Computed values

When the (001) surface of Co3Ni2 in C2/m (3.9 Å film) is calculated with r²SCAN, the work function is 4.25 eV. We ran GGA-PBEsol on the BaSrRuO$_4$ (100) surface in No. 107 (3.9-Å-thick slab) and found that its work function is 2.63 eV. We ran GGA-PBEsol on a film with its surfaces parallel to the (110) planes of Ni$_2$AuSn (≈9 Å thick, Sn → Sb substitution at the outermost Sn sites) and found that its work function is 4.78 eV. When a (101) film of NiFe (about 10 Å thick ({111} on the underlying cubic axes), with Al for the outermost Fe) is calculated with GGA-PBE, the work function is 4.71 eV. We ran LDA on the EuGe2-type CaSi$_2$ (11$\bar{2}$0) surface (5.8-Å-thick slab) and found that its work function is 4.23 eV. When the NbW (010) surface in No. 67 (9.1-Å-thick slab) is calculated with GGA-PBEsol, the work function is 4.73 eV. When the (11-20) surface of AgAl in R-3m (5.9 Å film) is calculated with GGA-PBE, the work function is 3.97 eV. We ran LDA on the BaSnGe$_2$ (001) surface in No. 63 (7.8-Å-thick slab) and found that its work function is 4.08 eV. When the MoSi2-type Au$_2$Al (110) surface (11.7-Å-thick slab) is calculated with LDA, the work function is 4.99 eV. We ran GGA-PBEsol on the CaZrAl$_2$Pb$_2$ (100) surface in No. 107 (8.5-Å-thick slab) and found that its work function is 3.17 eV. We ran RPBE on the TaMo (100) surface in No. 65 (11.3-Å-thick slab) and found that its work function is 3.73 eV. We ran GGA-PBE on the MoNi (110) surface in No. 123 (11.1-Å-thick slab) and found that its work function is 4.28 eV. We ran r²SCAN+rVV10 on a free-standing 2D crystal of orthorhombic WTe$_2$ (number of layers: 1) (remark: doubtful) and found that its work function is 4.48 eV. As measured, WTe2 (Pmn21) has a work function of 4.9 eV ((001) face, laser ARPES). When the Na$_2$Zn (101) surface in No. 140 (9.0-Å-thick slab) is calculated with GGA-PBE, the work function is 2.74 eV. When the PdAg$_3$ (11$\bar{2}$0) surface in No. 187 (8.4-Å-thick slab) is calculated with GGA-PBEsol, the work function is 4.42 eV. When the MnCo (110) surface in No. 221 (4.0-Å-thick slab) is calculated with GGA-PBEsol, the work function is 4.80 eV. We ran vdW-DF-C09 on the B1 TaC (110) surface (6.3-Å-thick slab) and found that its work function is 4.08 eV. As measured, TaC (Fm-3m) has a work function of 3.8 eV. When the (100) surface of BaFe2PAs in I4mm (5.8 Å film) is calculated with WC (remark: doubtful), the work function is 3.19 eV. When the trigonal Te (0001) surface (9.9-Å-thick slab) is calculated with r²SCAN, the work function is 4.65 eV. Experiment gives Te (P3121) a work function of 4.73 eV (approximate, photoelectric threshold). When the HfTiSi$_4$ (110) surface in No. 22 (6.3-Å-thick slab) is calculated with optB88-vdW, the work function is 3.94 eV. We ran GGA-PBEsol on the TiNbSi$_4$ (110) surface in No. 22 (8.3-Å-thick slab) and found that its work function is 4.26 eV. We ran r²SCAN on the Ca$_2$InN (001) surface in No. 63 (5.0-Å-thick slab) and found that its work function is 2.94 eV. We ran LDA on a free-standing 2D crystal of NbSSe in No. 6 (number of layers: 1) and found that its work function is 6.08 eV. When a free-standing 2D crystal of MoPBr in No. 186 (3 ML) is calculated with r²SCAN+rVV10 (remark: doubtful), the work function is 3.41 eV.